{"compound": "HfN₃Zr₂", "space_group": "P3̄m1", "method": "PET-OMat-S (machine-learned potential)", "volume [Å³ per atom]": 12.0}
{"compound": "palladium silicide", "space_group": "I4/mmm", "method": "RPBE", "volume [Å³ per atom]": 16.1, "experiment": "Pd2Si (P-62m): volume 13.94 Å³/atom (diffraction)"}
{"compound": "Pb₄S₂SnTe₃", "space_group": "C2/m", "system": "under biaxial strain of -1% in the (001) plane", "method": "LDA", "volume [Å³ per atom]": 29.0}
{"compound": "C₄Mo₃Nb₃", "space_group": "P4mm", "system": "under 5 GPa", "method": "PET-OMAD-S (machine-learned potential)", "volume [Å³ per atom]": 11.8}
{"compound": "In2Ga2SSe3", "space_group": "P3m1", "method": "LDA", "volume [Å³ per atom]": 24.9}
{"compound": "Ba₄ClFP₂", "space_group": "C2/m", "system": "under biaxial strain of +0.5% in the (010) plane", "method": "GGA-PBEsol", "volume [Å³ per atom]": 31.8}
{"compound": "SnC9Si6", "space_group": "P3m1", "method": "GGA-PBE", "volume [Å³ per atom]": 10.8}
{"compound": "GeHfN₂", "space_group": "P4/mmm", "method": "LAK", "volume [Å³ per atom]": 12.0}
{"compound": "CoMo₂NiSi₈", "space_group": "P2/m", "method": "GGA-PBE", "volume [Å³ per atom]": 14.4}
{"compound": "AlCdS₇Y₃", "space_group": "P6₃", "system": "under biaxial strain of +1.5% in the (0001) plane", "method": "PET-MAD-S 1.6 (machine-learned potential)", "volume [Å³ per atom]": 21.7}
{"compound": "HfZr2SiO8", "space_group": "Pmmm", "system": "at 7.5 GPa", "method": "r²SCAN", "volume [Å³ per atom]": 11.2}
{"compound": "Lu₃N₅Sc₂", "space_group": "R3̄m", "method": "GGA-PBE", "volume [Å³ per atom]": 12.7}
{"compound": "calcium chloride", "space_group": "P4₂/mnm", "system": "under 6 GPa", "method": "r²SCAN", "volume [Å³ per atom]": 25.2, "experiment": "CaCl2 (Pnnm) at ambient pressure: volume 28.09 Å³/atom (diffraction)"}
{"compound": "LuO₈ScTa₂", "space_group": "P2", "method": "SevenNet-l3i5 (machine-learned potential)", "volume [Å³ per atom]": 12.3}
{"compound": "KAgBr2", "space_group": "P-3m1", "method": "GGA-PBEsol", "volume [Å³ per atom]": 28.1}
{"compound": "Ag₂LaLi", "space_group": "P4/mmm", "system": "uniaxial strain ε = -0.8% along [110]", "method": "GGA-PBEsol", "volume [Å³ per atom]": 22.3}